Within GGA-PBE, Sb (Pm-3m) (remark: doubtful) is found to have an atomic volume of 30.1 Å³/atom. Measurements on it find a volume of 31.55 Å³/atom (diffraction).
rocksalt silver(I) bromide (Fm3̄m) (at 1.5 GPa) was studied in PET-OMat-S (machine-learned potential), where its atomic volume equals 24.0 Å³/atom. Measurements on AgBr (Fm-3m) at ambient pressure find a volume of 24.04 Å³/atom (diffraction).
rocksalt table salt (at 3 GPa) was studied in r²SCAN, where its atomic volume equals 20.0 Å³/atom. Experiment gives NaCl (Fm-3m) at ambient pressure a volume of 21.99 Å³/atom (293 K, diffraction).
Pd2Ni2SiGe3 (Pm) (+1% biaxial strain in the (001) plane) was studied in PW91, where its atomic volume equals 15.1 Å³/atom.
Within GGA-PBE, Bi₄AsO₄Br (C2/m) is found to have an atomic volume of 20.1 Å³/atom.
Al₂ScYO₆ (P3̄m1) (+0.5% biaxial strain in the (10-10) plane) was studied in PET-OMat-S (machine-learned potential), where its atomic volume equals 11.4 Å³/atom.
Within PET-OMat-S (machine-learned potential), InGaAsSb (Pmm2) is found to have an atomic volume of 29.9 Å³/atom.
zinc aluminate spinel (-2.4% biaxial strain in the (001) plane) was studied in rigid-ion Morse (force field), where its atomic volume equals 9.2 Å³/atom. Experimentally, unstrained ZnAl2O4 (Fd-3m) has a volume of 9.46 Å³/atom (diffraction).
zinc(II) oxide (ZnO) (F4̄3m) was studied in DFT-LDA, where its atomic volume equals 11.5 Å³/atom. When ZnO (P63mc) is measured, the volume is 11.90 Å³/atom (298 K, diffraction).
Cu₂CsI₃ (Cmcm) (+2.25% biaxial strain in the (010) plane) was studied in PET-OMat-S (machine-learned potential), where its atomic volume equals 38.3 Å³/atom. When unstrained Cu2CsI3 (Cmcm) is measured, the volume is 35.30 Å³/atom (diffraction).
Within GGA-PBE, AlFeLa₂O₆ (P4/mmm) is found to have an atomic volume of 11.3 Å³/atom.
SnGe4Te5 (I4/mmm) was studied in MACE-MPA-0 (machine-learned potential), where its atomic volume equals 28.2 Å³/atom.
NiMo₆Se₈ (R3̄) was studied in GGA-PBEsol, where its atomic volume equals 18.9 Å³/atom.
Within GGA-PBE, ordered Sc₀.₂₅In₀.₇₅N (Pm3̄m) (+1.2% uniaxial strain along [111]) is found to have an atomic volume of 12.8 Å³/atom.
Within GGA-PBEsol, Sb2POCl (P4/nmm) is found to have an atomic volume of 20.4 Å³/atom.
gamma titanium aluminide was studied in r²SCAN, where its atomic volume equals 16.1 Å³/atom.
Within GGA-PBE, ZnMgSiGeO₆ (R3) (+3% biaxial strain in the (0001) plane) is found to have an atomic volume of 10.1 Å³/atom.
Within EAM (force field), NiPtFe₂ (Pmmm) (+2% biaxial strain in the (001) plane) is found to have an atomic volume of 12.1 Å³/atom.
Within PET-OMat-S (machine-learned potential), MoC₂ (P6₂22) is found to have an atomic volume of 8.8 Å³/atom.
BaSnO3 (Imma) was studied in GGA-PBE, where its atomic volume equals 14.6 Å³/atom. Measurements on BaSnO3 (Pm-3m) find a volume of 13.87 Å³/atom (diffraction).
Within GGA-PBE, Ta2AsP (P-6m2) (P-6m2 order with 25% unlike pairs) is found to have an atomic volume of 16.8 Å³/atom.
CSi₂O₆ (C222) (at 12 GPa) was studied in SevenNet-0+D3(BJ) (machine-learned potential), where its atomic volume equals 10.9 Å³/atom.
SnCdLi₂Ge₂ (R3m) was studied in GGA-PBEsol, where its atomic volume equals 20.8 Å³/atom.
Pt₃TeSe₅ (Cm) (+1.6% biaxial strain in the (010) plane) was studied in PBE+D3(BJ), where its atomic volume equals 21.0 Å³/atom.